First-principles data

formula	space group	experiment	method	remark	result
beta-LuAlB4	-	-	DFT (r2SCAN)	-	Lu 5d contribution to N(EF) in states per eV per Lu atom 0.26; Lu 4f contribution to N(EF) in states per eV per Lu atom 0.004; Al 3p contribution to N(EF) in states per eV per Al atom 0.036; B 2p contribution to N(EF) in states per eV per B atom 0.074
garnet-type Li3Nd3W2O12	-	-	DFT (r2SCAN)	4f levels left out	E above hull 0.0 meV/atom; ρ 6.91 g/cc; formation energy with SOC -2.941 eV/atom
CuTi3S6	R-3, #148	-	DFT (r2SCAN)	-	rigidity modulus 39.8 GPa; Young's modulus 100 GPa; Poisson's ratio 0.26; ρ 3.75 g/cc; bulk modulus B 67.5 GPa; universal elastic anisotropy index 1.4
Rb2LiMnCl5	Cmc21, #36	-	r2SCAN+U+rVV10	-	E above hull 57 meV/atom; ρ 2.84 g/cc
Co2(SeO3)Cl2	P21/m, #11	-	r2SCAN+U+rVV10 shifted to the HSE06 gap	-	E_onset (direct absorption, α = 1/μm) 4.12 eV; calculated absorption onset relative to the band gap 0.01 eV; E_onset (direct absorption, α = 10/μm) 4.55 eV; direct absorption coefficient at 589 nm 0.00 per μm; ideal PCE at 0.5 μm absorber thickness (direct transitions only) 0.0 %
Tl2CuI3	Pnnm, #58	volume = 34.17 Å³/atom (diffraction)	r2SCAN+rVV10	-	volume 33 Å^3/atom
Fe2IrO6	Pnnm	-	r2SCAN+U	-	net spin moment 0.0 μ_B/atom
Ti2ZnB2	Cmmm	-	DFT (r2SCAN)	-	reflectance at 450 nm 47 %; reflectance at 550 nm 47 %; reflectance at 633 nm 48 %; reflectance at 650 nm 49 %